Within Boltzmann equation in r2SCAN, La$_{3}$ScO$_{6}$ in R$\bar{3}$, no. 148 is found to have a fractional contribution of intermode tunnelling to κ$_{ph}$ at T = 300 K from the phonon Boltzmann equation in r2SCAN of 7.85 %, a max-to-min anisotropy ratio of the phonon thermal conductivity at 300 K from r²SCAN BTE calculations of 1.14, a lowest directional κ$_{L}$ at 300 K (r2SCAN, phonon BTE) of 4.91 W m⁻¹ K⁻¹, a r2SCAN average phonon linewidth-to-frequency ratio at 300 K of 2.7 % and a Tr(κ$_{L}$)/3 at 300 K from DFT (r2SCAN) and the Boltzmann transport equation of 5.35 W m⁻¹ K⁻¹.

SiS$_{2}$ in Fdd2, no. 43 (gap: HSE06, wavelength: 589, thickness: 500) was studied in r2SCAN with independent particles and HSE06's gap, where absorption reaches 1 per μm (remark: by direct transitions alone, 0.15 eV above the indirect gap), where its photon energy at α = 1 × 10⁴ cm⁻¹ equals 4.38 eV.

Within DFT (r2SCAN), the (112) surface of Y4MgAg3 in Pmmm is found to have a work function Φ of 3.46 eV.

Within DFT (r2SCAN), SnVO$_{4}$ in Cmmm, no. 65 (start: r²SCAN) is found to have a starting DFT (r2SCAN) gap for G0W0 of 0.58 eV.

cubic spinel CoFe$_{2}$O$_{4}$ was studied in DFT (r2SCAN) (remark: without scattering by electrons or spins), where its lattice thermal conductivity κ$_{a}$ at 300 K from r2SCAN BTE calculations equals 14.85 W m⁻¹ K⁻¹, its lattice thermal conductivity along the b axis at 300 K (BTE, r2SCAN) equals 14.85 W m⁻¹ K⁻¹, its c-axis lattice thermal conductivity at 300 K from the Boltzmann transport equation with r2SCAN equals 14.85 W m⁻¹ K⁻¹, its directionally averaged lattice thermal conductivity κ$_{l}$ at 300 K for a monoisotopic composition (Peierls–Boltzmann equation, r2SCAN) equals 14.87 W m⁻¹ K⁻¹ and its κ$_{L}$ along the highest-κ direction at 300 K (r2SCAN, BTE) equals 14.85 W m⁻¹ K⁻¹. Experimentally, it has a thermal conductivity of 6.28 W/(m K) (inverse spinel, 298 K, approximate) and a thermal conductivity of 6.28 W/(m K) (inverse spinel, 298 K, approximate value).

Cu$_{2}$HgSiTe$_{3}$S in Cm, no. 8 was studied in time-dependent r2SCAN, where its energy of the dominant peak in the electron energy-loss spectrum from time-dependent DFT equals 16.2 eV.

CuPt-ordered Ga$_{0.5}$Al$_{0.5}$As was studied in DD-r2SCANH with spin-orbit coupling, where its calculated VBM–CBM gap equals 1.72 eV.

NaSrLaF$_{6}$ in P3, no. 143 was studied in DFT (r2SCAN), where its r2SCAN-calculated ε$_{inf}$ equals 2.34.

zinc-blende BP was studied in Boltzmann equation in r2SCAN, where its fractional contribution of intermode tunnelling to κ$_{ph}$ at T = 300 K from the phonon Boltzmann equation in r2SCAN equals 0.00 %, its max-to-min anisotropy ratio of the phonon thermal conductivity at 300 K from r²SCAN BTE calculations equals 1.00, its lowest directional κ$_{L}$ at 300 K (r2SCAN, phonon BTE) equals 469.91 W m⁻¹ K⁻¹, its mean relative spectral width of the phonon modes at 300 K from Boltzmann transport theory at the r²SCAN level equals 0.10 % and its average lattice thermal conductivity at 300 K (r2SCAN) equals 469.91 W m⁻¹ K⁻¹. Experiment gives it a thermal conductivity of 540 W/(m K).

Within r2SCAN, for the best-conducting or the mean polarisation, TiVC$_{2}$ in R$\bar{3}$m, no. 166 (remark: above a zero of ε1 at 1.18 eV that is too damped to count) is found to have a lowest plasmon excitation energy (polarization-averaged or polarized along the best-conducting direction) of 12.47 eV.

Co$_{2}$TiGe in Fm$\bar{3}$m, no. 225 was studied in DFT (r2SCAN), where its magnetic moment equals 0.50 Bohr magnetons per atom. When it is measured, the saturation moment per atom is 0.485 μB (L2_1 Heusler, 5 K, SQUID magnetometry).

α-LiAlO$_{2}$ (temperature: 300, carriers: electrons, doping: 19) was studied in DFT (r2SCAN), where its calculated E$_{CBM}$ − E$_{VBM}$ of the bands used equals 7.43 eV.